Calculated properties

- tetragonal GeHfO8SnZr (space group I-4): HSE06@PBE computed E_gap 5.0 eV
- GeSi2N4 (space group R3m), +3.6% biaxial strain in the (11-20) plane, other dimensions held: HSE06@PBE computed E_gap 3.5 eV
- BaCaHf2O6 (space group P4/mmm), on the lattice of BaSrHf2O6: PW91 computed E_gap 3.6 eV
- cubic SZn, +1.5% uniaxial strain along [111], other dimensions held: GGA-PBE computed E_gap 2.1 eV [observed: unstrained SZn (zinc blende, F-43m): band gap = 3.68 eV (direct, bulk)]
- orthorhombic GeHfSi (space group Fdd2), at 1.5 GPa: DFT-LDA computed E_gap 0.0 eV
- trigonal AsCd2Cl (space group P3m1), +2% biaxial strain in the (0001) plane, other dimensions held: B3LYP computed E_gap 0.0 eV
- orthorhombic F2Ge (space group Pnma): GGA-PBE computed E_gap 4.1 eV
- HfGe4SiN8 (space group R3m), -0.8% biaxial strain in the (10-10) plane: HSE06@PBE computed E_gap 3.2 eV
- orthorhombic HInO2 (space group Pmn21), -3.6% biaxial strain in the (001) plane: GW (G0W0@PBE) computed E_gap 3.3 eV [observed: HInO2 (Pmn21): optical gap = 3.7 eV (at an unstated temperature, by diffuse reflectance, on a powder)]
- trigonal Pt3Se10Ti2 (space group P-3m1), -1.5% biaxial strain in the (11-20) plane, other dimensions held: PBE+D3(BJ) computed E_gap 0.0 eV
- BiSc3SeTe5, sheet: HSE03 computed E_gap 1.2 eV
- cubic O3PbZr (space group Pm-3m), at 5 GPa: DFT-LDA (remark: doubtful) computed E_gap 2.4 eV
- trigonal ReS3SeV (space group P3m1): PBE+D3(BJ) computed E_gap 0.0 eV
- trigonal CuGeSb2Se5 (space group P3m1): r2SCAN meta-GGA computed E_gap 0.0 eV
- KNaCl2 (space group P-3m1): GGA-PBEsol computed E_gap 4.8 eV
- monoclinic HfNbO8Si2 (space group P2), -3.6% uniaxial strain along [100], other dimensions held: GGA-PBE computed E_gap 0.0 eV
- tetragonal CuN2RbTi (space group P-4m2), +1.5% uniaxial strain along [001]: HSEsol computed E_gap 1.8 eV
- cubic CoTi (space group Pm-3m), +0.75% biaxial strain in the (001) plane: DFT-LDA computed E_gap 0.0 eV [observed: unstrained CoTi (Pm-3m): band gap = 0 eV (a metal, no gap)]
- trigonal Al2AsInSb2 (space group P3m1): TPSS computed E_gap 0.0 eV
- NiAs-type AuSn, -3% biaxial strain in the (11-20) plane: GGA-PBE computed E_gap 0.0 eV [observed: unstrained AuSn (B8_1, P63/mmc): band gap = 0 eV (a metal, no gap)]
- Zn2SeTe (space group P-4m2), +2% uniaxial strain along [110]: HSE06@PBE computed E_gap 1.6 eV [observed: unstrained ZnSe0.5Te0.5 (alloy, F-43m): band gap = 2.12 eV]
- cubic perovskite O3PbTi: PW91 computed E_gap 1.6 eV
- SiWO5 (space group I4mm), at 20 GPa: HSE06@PBE computed E_gap 3.6 eV
- tetragonal Hf4N3 (space group I4/mmm): GGA-PBEsol computed E_gap 0.0 eV
- WSiO4 (space group P-421m): TPSS computed E_gap 0.2 eV
- rhombohedral HfO6SnZn2 (space group R3), -1.2% biaxial strain in the (11-20) plane: DFT-LDA computed E_gap 2.8 eV
- βII-Li3O4V, +0.75% biaxial strain in the (001) plane: r2SCANh computed E_gap 5.3 eV [observed: unstrained Li3O4V (Pmn21): optical gap = 3.87 eV (single crystal, UV-visible transmission edge)]
- monoclinic Al2BGa3N6 (space group Cm), at 6 GPa: HSE06@PBE computed E_gap 4.6 eV
- CdI2-type PtSe2, -1% uniaxial strain along [1-100]: LDA (VWN) computed E_gap 0.0 eV [observed: PtSe2 (1T, P-3m1): band gap = 0.62 eV (film, bilayer, scanning tunneling spectroscopy)]
- monoclinic BrCdS2Sb (space group C2/m): r2SCAN+D4 computed E_gap 1.8 eV
- Sc2In3AlN6 (space group Amm2), -3% uniaxial strain along [010]: GGA-PBEsol computed E_gap 1.2 eV
- MoNbS3Se, two-dimensional structure, +1.5% uniaxial strain along a shortest lattice vector, other dimensions held: rev-vdW-DF2 computed E_gap 0.0 eV